DFT results

Chevrel-phase LaMo₆Se₈ was studied in r2SCAN meta-GGA, where its mean atomic volume equals 21 Å³/atom.
GdMg₂Au [#63] was studied in r2SCAN meta-GGA, where its mean atomic volume equals 23 Å³/atom.
Within HSEsol, Cs16LiAg7Nd8Br48 [Fm-3m] is found to have a mean atomic volume of 36 Å³/atom.
Ga16SnGe7S8 [I-4] was studied in r²SCANh, where its mean atomic volume equals 22 Å³/atom.
Within r2SCAN meta-GGA, InGaSnO₅ [#62] is found to have a mean atomic volume of 13 Å³/atom.
Sn3S4 [C2/m] was studied in r²SCAN+rVV10, where its mean atomic volume equals 24 Å³/atom.
LiPN₂ [#122] was studied in HSE06+D3, where its mean atomic volume equals 9 Å³/atom. As measured, it has a volume of 9.31 Å³/atom (diffraction).
MgBeSi₂P₄ [#82] was studied in HSE06 hybrid DFT, where its mean atomic volume equals 19 Å³/atom.